DFT results

According to PBEsol, CaBiSeS (space group R3m) has a formation energy of -1.0 eV atom⁻¹.
At the PBEsol level, NiHg8 (space group I4/mmm) shows a volume per atom of 21 Å^3/atom.
At the LAK level, Ni3Pt5Si4 (space group No. 121) (ordered I-42m structure with 58% unlike-atom pairs) shows a DOS within ~0.4 eV of E_F of 0.405 states/eV per atom.
At the HSE06 level, CaBi2TiO6 (space group No. 187) shows a volume per atom of 15 Å^3/atom.
According to DSH, molybdenum(VI) fluoride (MoF6) (space group No. 162) has a calculated direct band gap of 9.484 eV.
According to MACE-MPA-0 (machine-learned potential), ZnCuSi2O6 (space group No. 146) (remark: without LO-TO splitting) has a top zone-centre optical mode of 721 1/cm.
At the HSE06 level, Cs2PbHgCl6 (space group No. 225) (-3.6% strain along the [111] axis, no transverse cell relaxation) shows a calculated E_gap of 2.2 eV.
According to GAM, LiNbRuSi (space group No. 216) has a bulk elastic modulus of 200 GPa.
According to r2SCAN, TaTcIrAl (space group No. 216) has an a-axis lattice constant of 6.201 Å, a D_calc of 13.88 g/cm3 and an average nearest-neighbor distance of 2.685 Å.
As measured, unstrained LaTaO4 (Cmc21) has a volume of 13.63 Å³/atom (diffraction). According to SevenNet-0+D3(BJ) (machine-learned potential), orthorhombic lanthanum orthotantalate (+1.5% [100] uniaxial strain) has a volume per atom of 14 Å^3/atom.
According to r2SCAN+D3(BJ)-ATM, CCl2F3I (space group No. 64) (+2.4% [001] uniaxial strain) has a calculated E_gap of 2.4 eV.
According to r2SCAN, CaRhIn2 (space group No. 63) has a DOS within ~0.2 eV of E_F of 0.490 states/eV per atom.
According to MS-B86bl, Co4IrAl5 (space group No. 123) (remark: doubtful: it includes the strain energy of another functional's geometry) has a formation energy of -0.7 eV atom⁻¹.
According to rev-vdW-DF2, TlGeS3 (space group P-31m) has a lowest optical phonon frequency at Γ (imaginary shown as negative) of 22.17 1/cm.
At the PBEsol level, Ti3FeO6 (space group No. 36) shows a magnetic moment of 0.2 μ_B/atom.
According to PBEsol, RbLaSe2 (space group No. 166) has a lowest optical phonon frequency at Γ (imaginary shown as negative) of 66.33 1/cm, a ⟨ε_∞⟩ of 5.354, a long-wavelength refractive index n_∞ averaged over polarisation directions of 2.314 and a signed birefringence (n_ε − n_ω) of -0.317.
At the r2SCAN+SOC level, Ti6In2N (space group P-3m1) shows a DOS within ~0.2 eV of E_F of 1.079 states/eV per atom.
At the r2SCAN level, CsKPdSi2 (space group No. 156) (at the lattice parameters of CsRbPdSi2) shows a stiffness matrix element C33 of 153.1 GPa, a stiffness matrix element C44 of 1.47 GPa and a VRH Poisson's ratio of 0.300.
According to TM, HgSiS (space group P3m1) (remark: doubtful: it includes the strain energy of another functional's geometry) has a formation energy of -0.1 eV atom⁻¹.
According to AM05, MnAg2Sn (space group No. 225) (at the lattice parameters of MnPd2Sn) has a DOS within ~0.2 eV of E_F of 0.342 states/eV per atom, a Fermi velocity averaged over the Fermi surface of 7.078 10⁵ m/s, a degree of spin polarisation around E_F of -35.01 % and a largest local magnetic moment (spin contribution) of 3.937 μB.
At the PET-OMat-S (machine-learned potential) level, Mg2Zn4Se5S (space group No. 1) shows a lowest optical phonon frequency at Γ (imaginary shown as negative) of 54.74 1/cm.
According to PBEsol, ordered Hf0.5Ti0.5Cl3 (space group No. 225) has a bulk elastic modulus of 45 GPa.
At the r2SCAN level, NbCu4 (space group No. 87) shows a D_calc of 8.985 g/cm3, an average nearest-neighbor distance of 2.474 Å, an a-axis lattice constant of 5.682 Å, a unit cell dimension c of 3.974 Å and a Cu-site bond length averaged over the 12 nearest neighbours of 2.631 Å.
Experiment gives MnGe (cubic B20 (FeSi type), P213) a saturation moment per atom of 1 μB (ceramic, high-field magnetisation). At the PBEsol level, MnGe (space group P6/mmm) shows a magnetic moment of 0.9 μ_B/atom.
According to LDA, MnFeGe2 (space group No. 123) has a magnetic moment of 0.1 μ_B/atom.
According to r2SCAN, Hg2ZnSb2 (space group No. 156) (-1% (0001) biaxial strain) has a volume per atom of 26 Å^3/atom.
According to PBEsol, Pt3PdCo4 (space group P4mm) (no spin) has a DOS within ~0.2 eV of E_F of 2.407 states/eV per atom.
At the PBEsol level, BeCd5S2Te4 (space group P3m1) shows a formation energy of -0.4 eV atom⁻¹.
According to HSE06, Pb4SbAsBr2 (space group No. 119) (+3% (001) biaxial strain) (remark: doubtful: the gap is so narrow that the bands may be crossed or inverted) has a calculated direct band gap of 0.336 eV.
According to SevenNet-l3i5 (machine-learned potential), ScAl6BSb8 (space group No. 156) has a bulk elastic modulus of 50 GPa.
According to HSE06, NaTiS2 (space group P-3m1) (at 15 GPa) has a DOS within ~0.2 eV of E_F of 0.377 states/eV per atom and a Fermi velocity averaged over the Fermi surface of 4.955 10⁵ m/s.
According to HSE12s, Lu4Co2Sn5 (space group No. 12) has a calculated E_gap of 0.0 eV.